DFT results

Crystal & Symmetry & Functional & Calculated bandgap energy [eV] & experiment \\
\hline
Au4 In1 Mg2 Y1 & R-3m, rhombohedral & r2SCAN & 0.00 & - \\
Fe4 Ir1 V1 & F-43m, cubic & HSE06 & 0.00 & - \\
ordered TiFeRhGa0.5Al0.5 & P-4m2, tetragonal & r2SCAN & 0.21 & - \\
Co5 Cu1 S8 & F-43m, cubic & r2SCAN & 0.00 & - \\
Bi2 Ge2 Mg1 Pt7 & I4/mmm, tetragonal & HSE06 & 0.00 & - \\
Mo3 Na2 O16 Te3 & C2, monoclinic & HSE06 & 3.72 & band gap = 2.95 eV \\
double perovskite Sr2ScOsO6 & - & HSE06 & 1.80 & - \\
Y2V2O7 & Fd-3m & HSE06 & 2.03 & - \\
Ac4 Ce1 N5 & I4, tetragonal & HSE06 & 0.33 & - \\
C15H14O5S & P-1, triclinic & HSE06 & 3.56 & - \\
Li3TlIn2O6 & C2/m & HSE06 & 3.03 & - \\
B1 Co1 N1 Zr1 & P4/nmm, tetragonal & r2SCAN & 0.00 & - \\